{"formula": "iron chromium selenide FeCr₂Se₄", "sg": "#12", "case": "(010) surface plane, 9.0 Å thick layer", "xc": "HSE12", "largest spin moment on one atom [μB]": 3.594}
{"formula": "Rb2CrH5", "sg": "P4/mmm", "xc": "DFT (LDA)", "remark": "not the ground state", "largest spin moment on one atom [μB]": 3.183}
{"formula": "CuZnP2O7", "sg": "C2/c", "xc": "DFT-r2SCAN", "largest spin moment on one atom [μB]": 0.727}
{"formula": "Mn2Cr3AlSe8", "sg": "R-3m", "xc": "AM05+U", "largest spin moment on one atom [μB]": 4.477}
{"formula": "RbVBr3", "sg": "P63/mmc", "case": "(10-10) surface, 12.7 Å film", "xc": "DFT-PBEsol", "largest spin moment on one atom [μB]": 2.469}
{"formula": "ordered MnClBr₀.₅I₀.₅", "sg": "#8", "xc": "optB88-vdW", "largest spin moment on one atom [μB]": 4.587}
{"formula": "lanthanum zinc chromium oxide La₂ZnCrO₆", "sg": "#148", "case": "(112̄0) surface plane, 11.1 Å thick layer", "xc": "HSEsol", "largest spin moment on one atom [μB]": 2.534}
{"formula": "lanthanum cobalt antimonide LaCoSb₂", "sg": "#129", "case": "(100) surface plane, 4.3 Å thick layer", "xc": "WC", "largest spin moment on one atom [μB]": 0.000}
{"formula": "trirutile NiTa₂O₆", "xc": "DFT-r2SCAN", "largest spin moment on one atom [μB]": 1.690, "experiment": "ordered moment 1.6 μB (for Ni, 1.5 K, neutron powder diffraction)"}
{"formula": "barium vanadium fluoride BaVF₆", "sg": "#166", "case": "(112̄0) surface plane, 7.4 Å thick layer", "xc": "r²SCAN+rVV10", "largest spin moment on one atom [μB]": 0.819}
{"formula": "beta-CuCNS", "sg": "#160", "case": "Hf atom occupying a Cu lattice site, site fraction 1/8", "xc": "DFT-HSE06", "remark": "doubtful: two programs disagree under PBEsol", "largest spin moment on one atom [μB]": 1.212}
{"formula": "indium chromium sulfide InCrS₃", "sg": "#36", "case": "ultrathin sheet, 2 ML", "xc": "MS1", "largest spin moment on one atom [μB]": 2.966}
{"formula": "lanthanum nickel titanium oxide La₂NiTiO₆", "sg": "#148", "case": "(112̄0) surface plane, 5.6 Å thick layer", "xc": "DFT-HSE06", "remark": "not the ground state", "largest spin moment on one atom [μB]": 1.697}
{"formula": "silver iron iodide AgFeI₄", "sg": "#82", "xc": "mBEEF", "remark": "not the ground state", "largest spin moment on one atom [μB]": 3.724}
{"formula": "double perovskite La₂NiRuO₆", "xc": "DFT-HSE06", "largest spin moment on one atom [μB]": 1.739}
{"formula": "calcium ruthenium oxide CaRuO₄", "sg": "#80", "xc": "PBEsol+U", "largest spin moment on one atom [μB]": 0.955}
{"formula": "Ba2UCoO6", "sg": "Fm-3m", "xc": "PBEsol+SOC", "largest spin moment on one atom [μB]": 2.458, "largest orbital moment on one atom, in size [μB]": 0.262}
{"formula": "Sr2GdNbO6", "sg": "P21/c", "case": "Y substituting for Sr, 25% Y", "xc": "MS0", "largest spin moment on one atom [μB]": 6.795}
{"formula": "lead cobalt fluoride PbCo₂F₆", "sg": "#162", "xc": "DFT-r2SCAN", "largest spin moment on one atom [μB]": 2.759}
{"formula": "cesium actinium telluride CsAcTe₂", "sg": "#166", "case": "Sb atom occupying a Te lattice site, x_Sb = 25%", "xc": "DFT-r2SCAN", "remark": "doubtful", "largest spin moment on one atom [μB]": 0.650}
{"formula": "Ba2CuP2O8", "sg": "C2/m", "case": "(001) surface, 6.6 Å film", "xc": "DFT-r2SCAN", "remark": "not the ground state", "largest spin moment on one atom [μB]": 0.692}
{"formula": "Ba2SrCaSe4", "sg": "P2/m", "case": "neutral Se vacancy (next to 3 Ba, 1 Ca and 2 Sr), 32-atom cell", "xc": "DD-r²SCANH", "largest spin moment on one atom [μB]": 0.024}
{"formula": "barium vanadium oxide BaV₃O₈", "sg": "#11", "xc": "HLE16", "largest spin moment on one atom [μB]": 1.288}
{"formula": "CsCaMnCl6", "sg": "C2", "xc": "r²SCAN+rVV10", "largest spin moment on one atom [μB]": 3.758}